First-principles data

With r²SCAN+D4, we obtain for bismuth antimonide in R3m a calculated density of 8.21 g/cm³, a ΔE vs. competing phases of -9 meV per atom and a DOS at EF of 0.02 per eV per atom. Measurements on BiSb (R-3m) find a density of 8.392 g/cm³ (284.15 K, specific gravity of Bi-Sb alloy).
With at 1064 nm, r²SCAN carried to HSE06's gap by Miller's rule, we obtain for cesium lead fluorocarbonate in P-6m2 a largest nonlinear optical coefficient d at 1064 nm with all waves polarised in the same direction of 7.07 pm/V, a powder SHG coefficient at 1064 nm of 4.88 pm/V, a phase-matched figure of merit d_eff²/n³ at 1064 nm of 6.074 pm²/V² and a maximum phase-matched d_eff at 1064 nm of 5.85 pm/V.
With HSE06, we obtain for thorium(IV) oxide in P-3m1 a theoretical smallest direct band-gap energy Eg,dir of 6.10 eV, a calculated density of 6.27 g/cm³ and a ΔE vs. competing phases of 412 meV per atom. As measured, ThO2 (cubic, Fm-3m) has a density of 9.991 g/cm³ (single crystal, 298 K). As measured, ThO2 (fluorite, Fm-3m) has a band gap of 6.0 eV.
With r2SCAN, we obtain for CsRu2As2 in I4/mmm a bulk resistivity at room temperature of 32 uOhm cm.
Calculations on CaGe2Pd2 in I4/mmm with r2SCAN yield a mean atomic volume of 19 Å³/atom.
With HSE06, we obtain for lithium tetrathioantimonate in I-42m a formation enthalpy of -0.9 eV per atom.
Calculations on KPSe5Ti in C2/m with HSE06 yield a theoretical smallest direct band-gap energy Eg,dir of 1.76 eV.
With PBEsol, we obtain for AuSb6Sn3 in R-3m a theoretical band gap Eg of 0.0 eV.
Calculations on ScO(OH) in R3m with r²SCAN+rVV10 yield a calculated density of 3.11 g/cm³ and a ΔE vs. competing phases of 45 meV per atom. When ScO(OH) (orthorhombic, Cmcm) is measured, the density is 3020 kg/m³.
Calculations on Mg2N3Ta in C2/c with r2SCAN yield a formation enthalpy of -1.3 eV per atom.
Calculations on Ag5Al2Cu in P4/mmm with r²SCAN+rVV10 yield a formation enthalpy of -0.1 eV per atom.
Calculations on Ag3ClSe3Te in R3m with DD-RSH-CAM with spin-orbit coupling yield a theoretical DD-RSH-CAM Eg(min. direct) − Eg(fundamental) of 0.19 eV.
With PBEsol, we obtain for IrLiLu2 in Fm-3m a calculated density of 12.08 g/cm³ and a DOS at EF of 0.44 per eV per atom.
Calculations on CsH in Pm-3m (gap: HSE06) with the Bethe-Salpeter equation (on r²SCAN's bands) yield a BSE binding energy of the lowest singlet exciton of 0.371 eV, an energy offset ΔE of the lowest optically bright exciton from the lowest singlet state of 0.000 meV, a first bright exciton's total oscillator strength of 4.82 per nm³, an oscillator strength of the first bright exciton along its strongest polarization direction of 4.8 per nm³ and a ΔEST of 159.9 meV.
Calculations on BaO5Y2Zn in Pnma with r2SCAN yield a calculated density of 6.14 g/cm³, a ΔE vs. competing phases of 1 meV per atom and a cohesive energy of 6.05 eV per atom.
With r2SCAN, we obtain for BO4Sb in I4_1/amd a magnetization M of 0.0 μ_B/atom.